DFT results

At the r²SCAN+rVV10 level, GaBr2I (space group P-1, No. 2) (at a pressure of 2 GPa) shows a mean atomic volume of 30.6 Å³/atom.
According to vdW-DF3-opt2, fcc Au has a mean atomic volume of 17.5 Å³/atom. Measurements on it find a volume of 16.88 Å³/atom (293 K, diffraction).
According to r2SCAN, Lu3HfPd4 (space group Cm, No. 8) (uniaxial strain ∥ [001]: -0.8%) has a mean atomic volume of 20.1 Å³/atom.
At the PET-OMat-S (machine-learned potential) level, Cs3KAu2AsP (space group Pm, No. 6) shows a mean atomic volume of 36.3 Å³/atom.
According to PET-MAD-S 1.6+D3(BJ) (machine-learned potential), In7AlP8 (space group F-43m) has a mean atomic volume of 24.7 Å³/atom.
At the OFR2 level, CaZnSn (space group P63mc, No. 186) (at a pressure of 0.5 GPa) shows a mean atomic volume of 22.7 Å³/atom. In experiments on CaZnSn (P63mc) at ambient pressure, the volume is 23.86 Å³/atom (diffraction).
At the r2SCAN level, Mg3Y6AlIn2 (space group Immm, No. 71) shows a mean atomic volume of 26.0 Å³/atom.
According to PBEsol, Au2ZnSnTe4 (space group I-4, No. 82) has a mean atomic volume of 30.8 Å³/atom.
According to r2SCAN, Ni6AlSi (space group P4/mmm) has a mean atomic volume of 10.7 Å³/atom.
According to r2SCAN, Cs2LiMoF6 (space group Fm-3m, No. 225) has a mean atomic volume of 16.1 Å³/atom.
According to r²SCAN+D3(BJ)-ATM, Ba2Sn3O8 (space group C2/m, No. 12) (under biaxial strain of +0.75% in the (001) plane) has a mean atomic volume of 16.2 Å³/atom.
According to r2SCAN, ScGa2Zr3N6 (space group C2/m, No. 12) has a mean atomic volume of 11.4 Å³/atom.
According to r2SCAN, Al4AsP3 (space group Amm2, No. 38) has a mean atomic volume of 21.1 Å³/atom.
At the SevenNet-0+D3(BJ) (machine-learned potential) level, AlIn3O4Cl4 (space group Fmm2) shows a mean atomic volume of 18.8 Å³/atom.
According to r2SCAN, Pt9Cd2In (space group P-3m1) has a mean atomic volume of 16.1 Å³/atom.
According to MS0, AlGaSe5 (space group I-4, No. 82) (at a pressure of 0.5 GPa) has a mean atomic volume of 25.2 Å³/atom.
At the MACE-MPA-0+D3(BJ) (machine-learned potential) level, CsLiMgS2 (space group I-4m2, No. 119) shows a mean atomic volume of 24.1 Å³/atom.
According to PBEsol, HAlO2 (space group R3m) has a mean atomic volume of 7.8 Å³/atom. In the lab, HAlO2 (Pnma) shows a volume of 7.38 Å³/atom (diffraction).
At the PBEsol level, Mg2NH (space group R-3m, No. 166) shows a mean atomic volume of 11.0 Å³/atom.
According to PET-OMat-S (machine-learned potential), SrHSCl (space group P63mc, No. 186) has a mean atomic volume of 28.8 Å³/atom.
At the GAM level, CeAgGe (space group P63mc, No. 186) (remark: doubtful: it relaxed to a cell whose proportions differ from the given one's by over 8%) shows a mean atomic volume of 24.1 Å³/atom. In experiments on CeAgGe (P63mc), the volume is 22.98 Å³/atom (diffraction).
According to HSE06, Cu3Au-type TiPt3 (uniaxial strain ∥ [111]: -1%) has a mean atomic volume of 14.9 Å³/atom. When unstrained TiPt3 (Pm-3m) is measured, the volume is 14.80 Å³/atom (diffraction).
At the PBEsol level, RuTaCN (space group Amm2, No. 38) shows a mean atomic volume of 10.3 Å³/atom.
According to mBEEF, HgIn2TeSe3 (space group Cm, No. 8) has a mean atomic volume of 31.9 Å³/atom.